r2SCAN+rVV10 shifted to the HSE06 gap gives AuRb₅O₂Te (P4/mmm, #123) a refractive index at long wavelengths of 1.82, an electronic permittivity of 3.32, a refractive index at 589 nm of 1.89, a birefringence at long wavelengths of 0.111, a birefringence at 589 nm of 0.151 and an onset of direct absorption at 1 per μm of 2.86 eV.
r2SCAN+rVV10 shifted to the HSE06 gap predicts that VAgICl₆ (P1, #1) has a refractive index at long wavelengths of 2.16, an electronic permittivity of 4.66, a refractive index at 589 nm of 2.43, a birefringence at long wavelengths of 0.509, a birefringence at 589 nm of 0.735 and an onset of direct absorption at 1 per μm of 1.98 eV.
r2SCAN shifted to the HSE06 gap gives FrPtIO6 (P312) a refractive index at long wavelengths of 1.95, an electronic permittivity of 3.81, a refractive index at 589 nm of 2.01, a birefringence at long wavelengths of 0.181, a birefringence at 589 nm of 0.213 and a Abbe number of 22.
r2SCAN+rVV10 shifted to the HSE06 gap predicts that C₁₆H₁₈CuN₄O₁₂ (P-1, #2) has a refractive index at long wavelengths of 1.71, an electronic permittivity of 2.91, a refractive index at 589 nm of 1.74, a birefringence at long wavelengths of 0.369, a birefringence at 589 nm of 0.397 and a Abbe number of 33.
r2SCAN+rVV10 shifted to the HSE06 gap gives Pb5Te4Se (I4/mmm) a refractive index at long wavelengths of 4.59, an electronic permittivity of 21.1, a refractive index at 589 nm of 7.50, a birefringence at long wavelengths of 0.014, a birefringence at 589 nm of 0.006 and an onset of direct absorption at 1 per μm of 1.14 eV.
r2SCAN shifted to the HSE06 gap gives K₂H₇P₃O₉ (P-1, #2) a refractive index at long wavelengths of 1.51, an electronic permittivity of 2.27, a refractive index at 589 nm of 1.52, a birefringence at long wavelengths of 0.040, a birefringence at 589 nm of 0.041 and a Abbe number of 73.
r2SCAN+rVV10 shifted to the HSE06 gap gives PaBaRb₂S₄ (P2/m, #10) a refractive index at long wavelengths of 2.04, an electronic permittivity of 4.14, a refractive index at 589 nm of 2.18, a birefringence at long wavelengths of 0.117, a birefringence at 589 nm of 0.246 and an onset of direct absorption at 1 per μm of 2.14 eV.
r2SCAN shifted to the HSE06 gap gives GaNbO4 (P2/c) a refractive index at long wavelengths of 2.18, an electronic permittivity of 4.76, a refractive index at 589 nm of 2.24, a birefringence at long wavelengths of 0.122, a birefringence at 589 nm of 0.133 and a Abbe number of 29.
r2SCAN+rVV10 shifted to the HSE06 gap gives Fe₂K₉S₇ (P2₁3, #198) a refractive index at long wavelengths of 1.87, an electronic permittivity of 3.50, a refractive index at 589 nm of 1.94, a Abbe number of 15, an onset of direct absorption at 1 per μm of 3.07 eV and a computed onset above band gap of 0.15 eV.
r2SCAN+rVV10 shifted to the HSE06 gap predicts that GaIn₇P₈ (F-43m, #216) has a refractive index at long wavelengths of 3.02, an electronic permittivity of 9.13, a refractive index at 589 nm of 3.41, an onset of direct absorption at 1 per μm of 1.45 eV, a computed onset above band gap of 0.04 eV and an onset of direct absorption at 10 per μm of 2.74 eV.
r2SCAN shifted to the HSE06 gap gives AlBaLiAs₂ (C2/m, #12) a refractive index at long wavelengths of 2.93, an electronic permittivity of 8.60, a refractive index at 589 nm of 3.43, a birefringence at long wavelengths of 0.148, a birefringence at 589 nm of 0.378 and an onset of direct absorption at 1 per μm of 1.46 eV.
r2SCAN+rVV10 shifted to the HSE06 gap gives YSeI (Pmmn, #59) a refractive index at long wavelengths of 2.26, an electronic permittivity of 5.13, a refractive index at 589 nm of 2.40, a birefringence at long wavelengths of 0.094, a birefringence at 589 nm of 0.132 and a Abbe number of 12.
r2SCAN+rVV10 shifted to the HSE06 gap predicts that ZnCs₂GeCl₆ (Fm-3m, #225) has a refractive index at long wavelengths of 2.00, an electronic permittivity of 4.01, a refractive index at 589 nm of 2.09, a Abbe number of 14, an onset of direct absorption at 1 per μm of 3.60 eV and a computed onset above band gap of 0.86 eV.
Experiment gives SO2 (Aea2) a refractive index of 1.48 (film, at 670 nm, 85 K, two-angle laser interferometry). r2SCAN+rVV10 shifted to the HSE06 gap gives SO2 (Aea2) a refractive index at long wavelengths of 1.66, an electronic permittivity of 2.77, a refractive index at 589 nm of 1.70, a birefringence at long wavelengths of 0.163, a birefringence at 589 nm of 0.179 and a Abbe number of 29.
r2SCAN+U shifted to the HSE06 gap gives ZnFe4F12 (C2/m) a refractive index at long wavelengths of 1.58, an electronic permittivity of 2.49, a refractive index at 589 nm of 1.60, a birefringence at long wavelengths of 0.063, a birefringence at 589 nm of 0.096 and an onset of direct absorption at 1 per μm of 1.61 eV.
r2SCAN shifted to the HSE06 gap gives AcScIrO6 (P312) a refractive index at long wavelengths of 2.33, an electronic permittivity of 5.43, a refractive index at 589 nm of 2.72, a birefringence at long wavelengths of 0.043, a birefringence at 589 nm of 0.145 and an onset of direct absorption at 1 per μm of 2.22 eV.